Simulation summary

Crystal & Symmetry & Case & Theory & Remark & Result & measured \\
\hline
Ca2SrP2O8 & R-3m & +3.6% uniaxial strain along [0001] & PBEsol+D3(BJ) & - & calculated lowest direct bandgap 5.299 eV & - \\
rhombohedral Al4C3 & R-3m, No. 166 & -1.6% equibiaxial strain in (0001) & PW91 & - & directional harmonic mean hole mass ⟨1/mh*⟩⁻¹ 0.747 m_0; strain energy 8.249 meV atom⁻¹; average in-plane stress (tensile positive) -7.254 GPa & - \\
fcc Ni & - & - & PBEsol & - & electronic density of states near the Fermi level (within about 0.2 eV) 1.663 states/eV per atom; mean Fermi speed 2.838 10⁵ m/s; electron spin polarization in an energy window around EF -79.33 %; G_Hill 106.5 GPa; Hill-averaged Young's modulus 276.4 GPa; elastic tensor component C11 315.9 GPa & shear modulus = 79 GPa (fcc, commercial purity), Young's modulus = 207 GPa (bulk), C11 = 245 GPa (single crystal, 300 K) \\
Ti3La4O12 & R-3, No. 148 & - & PBEsol & - & calculated lowest direct bandgap 2.944 eV & optical gap = 3.9 eV (at an unstated temperature, from a diffuse-reflectance Tauc plot, on a powder) \\
t-Se & - & -3.6% equibiaxial strain in (10-10) & PET-OMat-S+D3(BJ) (machine-learned potential) & - & strain energy 9.331 meV atom⁻¹; average in-plane stress (tensile positive) -1.604 GPa & - \\
ZrNCl & - & two-dimensional (2D) nanosheet, biaxially strained in plane by -2.4% & PBEsol & - & strain energy 16.14 meV atom⁻¹; mean in-plane stress (σxx + σyy)/2 (negative in compression) -4.513 N/m & - \\
Fe7Si4 & P-6m2, No. 187 & - & PET-OMat-S (machine-learned potential) & - & elastic tensor component C44 45.47 GPa; Poisson's ratio (Hill) 0.339; polycrystalline longitudinal elastic wave velocity vl 6.326 km s⁻¹; aggregate shear-wave velocity VS 3.126 km s⁻¹; Debye temperature derived from elastic moduli 458.3 K & - \\
Ti7VRb3O17 & Cm, No. 8 & - & PBE+U & - & magnetization M 0.07 Bohr magnetons per atom & - \\
GaIn2PAs2 & Cm, No. 8 & - & PBE & doubtful: it includes the strain energy of another functional's geometry & E_form -0.27 eV per atom & - \\
ZrSiC2 & P63mc, No. 186 & - & PET-MAD-S 1.6 (machine-learned potential) & - & E_form -0.05 eV per atom & - \\
CoIrSr2O6 & P-1, No. 2 & - & PBE+U & - & E_form -2.12 eV per atom & - \\
NiCoMn2Ge2 & P-6m2, No. 187 & -1.5% equibiaxial strain in (0001) & PET-OMat-S (machine-learned potential) & - & cell volume per atom 12.2 A^3/atom & - \\
BiSb3Se2Te4 & Cm, No. 8 & +0.8% equibiaxial strain in (001) & HSE06@PBE & doubtful: the gap is so narrow that the bands may be crossed or inverted & calculated bandgap 0.09 eV & - \\
Fe2HgF6 & P42/mnm & - & PBE+U & - & magnetization M 0.00 Bohr magnetons per atom & - \\
CuSO4 & F-43m & - & PBE & - & electronic density of states near the Fermi level (within about 0.2 eV) 0.966 states/eV per atom; electron spin polarization in an energy window around EF -98.57 %; highest spin magnetic moment among all atomic sites 0.594 μ_B & CuSO4 (CuSO4 type, Pnma): ordered moment = 0.8 μB (for Cu, neutron diffraction) \\
Co2HfSi2 & I4/mmm, No. 139 & - & r2SCAN+rVV10 & - & cell volume per atom 13.0 A^3/atom & - \\